Calculated properties

Q: What does DFT-HSE06 give for monoclinic SrBiO2Br (space group P2_1/m)?
A: The lattice parameter a is 7.134 Å, the b-axis length is 4.260 Å and the lattice constant c is 7.918 Å.

Task: estimate the DFT-PBEsol result for Pt substituting for Fe (next to 8 Fe) in Fe3Ge (space group Fm-3m) (4.17% Pt).
Answer: lattice parameter a 5.663 Å, average distance from the dopant site to its 8 nearest neighbors 2.500 Å and volumetric strain based on volume per atom 1.662 %

Q: What does DFT-HSE06 give for Pb2Cd6Se5Te3 (space group P1)?
A: The lattice parameter a is 4.478 Å, the b-axis length is 8.484 Å and the lattice constant c is 14.64 Å.

Q: What does DFT-r2SCAN give for orthorhombic Be2SbN3 (space group Cmc2_1)?
A: The lattice parameter a is 9.116 Å, the b-axis length is 5.200 Å, the lattice constant c is 4.916 Å, the density is 5.182 g/cm^3, the average nearest-neighbor distance is 1.799 Å and the average distance d_avg from Sb to the 4 nearest atoms is 2.001 Å.

Task: estimate the DFT-r2SCAN result for Mo_{Mg} in chalcopyrite MgSiP2 (with 10% molybdenum).
Answer: lattice parameter a 5.647 Å, lattice constant c 10.41 Å, average distance from the dopant site to its 4 nearest neighbors 2.370 Å and volumetric strain based on volume per atom -0.526 %

Task: estimate the DFT-r2SCAN result for hexagonal BaSr2Au6 (space group P6/mmm).
Answer: lattice parameter a 8.304 Å, lattice constant c 3.976 Å, density 10.45 g/cm^3, average nearest-neighbor distance 2.958 Å and shortest interatomic contact 2.732 Å

Task: estimate the DFT-PBEsol result for triclinic Pb2CdSn3S6 (space group P-1).
Answer: lattice parameter a 4.098 Å, b-axis length 8.187 Å and lattice constant c 9.099 Å

Q: What does DFT-HSE06 give for Ga_{Zn} in monoclinic Zn2Si3O8 (space group C2/m) (1/6 substitution)?
A: The lattice parameter a is 12.46 Å, the b-axis length is 2.744 Å, the lattice constant c is 9.138 Å, the average distance from the dopant site to its 4 nearest neighbors is 2.016 Å and the volumetric strain based on volume per atom is 1.292 %.

Q: What does DFT-PBEsol give for monoclinic Tl8Ga (space group C2/m)?
A: The lattice parameter a is 11.83 Å, the b-axis length is 11.55 Å, the lattice constant c is 3.826 Å, the density is 11.43 g/cm^3, the average nearest-neighbor distance is 3.236 Å and the average distance d_avg from Ga to the 8 nearest atoms is 3.198 Å.

Q: What does DFT-r2SCAN give for trigonal AlBNP (space group P3m1)?
A: The lattice parameter a is 3.157 Å and the lattice constant c is 5.305 Å.

Task: estimate the DFT-r2SCAN result for Ba_{Cs} in orthorhombic CsTe (space group Pbam) (with 12.5% barium).
Answer: lattice parameter a 6.245 Å, b-axis length 11.72 Å, lattice constant c 4.936 Å, average distance from the dopant site to its 11 nearest neighbors 3.953 Å and volumetric strain based on volume per atom -1.942 %

Task: estimate the DFT-r2SCAN result for cubic Au4Sn3 (space group I-43d).
Answer: lattice parameter a 8.435 Å

Q: What does DFT-r2SCAN give for a nanosheet of Zr3Se4Te2?
A: The lattice parameter a is 3.887 Å, the b-axis length is 20.14 Å and the thickness t measured between outermost atomic centres is 3.751 Å.

Task: estimate the DFT-HSE06 result for Pt_{Mg} (site 2 of 2) in trigonal Mg2SiO4 (space group P-3m1) (with 25% platinum).
Answer: lattice parameter a 6.020 Å, lattice constant c 4.898 Å, average distance from the dopant site to its 6 nearest neighbors 2.258 Å and volumetric strain based on volume per atom 5.856 %

Task: estimate the DFT-r2SCAN result for Se_{Cl} in tetragonal KCuFCl2 (space group I4/mcm) (1/12 substitution).
Answer: lattice parameter a 7.109 Å, lattice constant c 7.871 Å, d_avg (doped site to nearest atom) 2.345 Å and volumetric strain based on volume per atom 0.239 %

Q: What does DFT-r2SCAN give for Sr_{Ca} in scheelite CaWO4 (with 12.5% strontium)?
A: The lattice parameter a is 5.283 Å, the lattice constant c is 11.43 Å, the average distance from the dopant site to its 8 nearest neighbors is 2.543 Å and the volumetric strain based on volume per atom is 1.576 %.

Q: What does DFT-r2SCAN give for Ni_{Ru} (site 3 of 3) in tetragonal Ru6RhAl7 (space group P4/mmm) (with 8.33% nickel)?
A: The lattice parameter a is 2.971 Å, the lattice constant c is 20.86 Å, the average distance from the dopant site to its 8 nearest neighbors is 2.568 Å and the volumetric strain based on volume per atom is -0.737 %.

Task: estimate the DFT-r2SCAN result for La3Ni2N3Sb2 (space group I4/mmm).
Answer: lattice parameter a 3.940 Å, lattice constant c 23.61 Å, density 7.427 g/cm^3, average nearest-neighbor distance 2.325 Å and mean nearest-neighbour (NN) separation for antimony 2.096 Å

Q: What does DFT-r2SCAN give for Hf_{Zr} in ZrMo2 Laves phase (1/8 substitution)?
A: The lattice parameter a is 7.591 Å, the average distance from the dopant site to its 16 nearest neighbors is 3.177 Å and the volumetric strain based on volume per atom is -0.250 %.

Q: What does DFT-r2SCAN give for hexagonal CeNi2Al3 (space group P6/mmm)?
A: The lattice parameter a is 5.253 Å and the lattice constant c is 4.019 Å.
When CeNi2Al3 (P6/mmm) is measured, a = 5.329, c = 4.052 Å (polycrystal, powder X-ray diffraction).

Q: What does DFT-r2SCAN give for monoclinic LaAu2ZnAl2 (space group C2/m)?
A: The lattice parameter a is 7.611 Å, the b-axis length is 4.398 Å and the lattice constant c is 7.221 Å.

Task: estimate the DFT-r2SCAN result for In substituting for Sn in La6SnBi (space group P4/mmm) (1 in 4).
Answer: lattice parameter a 5.058 Å, lattice constant c 10.12 Å, average distance from the dopant site to its 12 nearest neighbors 3.584 Å and volumetric strain based on volume per atom 0.212 %

Task: estimate the DFT-r2SCAN result for Ag_{Au} in tetragonal Ca4AuBi3 (space group P4/mmm) (1/4 substitution).
Answer: lattice parameter a 5.316 Å, lattice constant c 8.241 Å, average distance from the dopant site to its 8 nearest neighbors 3.331 Å and volumetric strain based on volume per atom 0.221 %

Task: estimate the DFT-HSE06 result for Zr_{Bi} (site 2 of 2) in triclinic Bi4V2O11 (space group P-1) (1/8 substitution).
Answer: lattice parameter a 5.627 Å, b-axis length 5.710 Å, lattice constant c 8.153 Å, average distance from the dopant site to its 7 nearest neighbors 2.207 Å and volumetric strain based on volume per atom -4.395 %

Q: What does DFT-r2SCAN give for Ge substituting for In in ScInN2 (space group C2/c) (1 in 8)?
A: The lattice parameter a is 11.19 Å, the b-axis length is 6.470 Å, the lattice constant c is 5.592 Å, the average distance from the dopant site to its 6 nearest neighbors is 2.269 Å and the volumetric strain based on volume per atom is -0.549 %.

Task: estimate the r2SCAN+D3(BJ) result for Pb_{As} in monoclinic As2O3 (space group C2) (1/12 substitution).
Answer: lattice parameter a 8.450 Å, b-axis length 4.578 Å, lattice constant c 5.268 Å, average distance from the dopant site to its 3 nearest neighbors 2.215 Å and volumetric strain based on volume per atom 2.710 %

Task: estimate the DFT-r2SCAN result for orthorhombic V5Cu (space group Cmmm).
Answer: lattice parameter a 4.277 Å, b-axis length 12.03 Å, lattice constant c 3.023 Å, density 6.796 g/cm^3, average nearest-neighbor distance 2.494 Å and shortest interatomic contact 2.477 Å

Q: What does DFT-r2SCAN give for Cd_{Ca} in tetragonal CaZnPtGe2 (space group I-4m2) (1/5 substitution)?
A: The lattice parameter a is 4.272 Å, the lattice constant c is 10.34 Å, the average distance from the dopant site to its 16 nearest neighbors is 3.315 Å and the volumetric strain based on volume per atom is 1.201 %.

Q: What does DFT-r2SCAN give for tetragonal SnSi13 (space group I-4m2)?
A: The lattice parameter a is 3.898 Å and the lattice constant c is 38.72 Å.

Q: What does DFT-r2SCAN give for tetragonal TiPt2Cu (space group I4/mmm)?
A: The lattice parameter a is 3.926 Å and the lattice constant c is 7.407 Å.

Q: What does DFT-HSE06 give for Br substituting for F (2-fold site) in SrYF5 (space group C2/c) (1 in 20)?
A: The lattice parameter a is 4.612 Å, the b-axis length is 15.72 Å, the lattice constant c is 5.849 Å, the average distance from the dopant site to its 2 nearest neighbors is 2.812 Å and the volumetric strain based on volume per atom is 8.966 %.

Q: What does DFT-r2SCAN give for Al_{B} (site 6 of 6) in monoclinic B6As5Sb (space group Pm) (1/24 substitution)?
A: The lattice parameter a is 6.013 Å, the b-axis length is 3.467 Å, the lattice constant c is 8.494 Å, the average distance from the dopant site to its 4 nearest neighbors is 2.330 Å and the volumetric strain based on volume per atom is 2.485 %.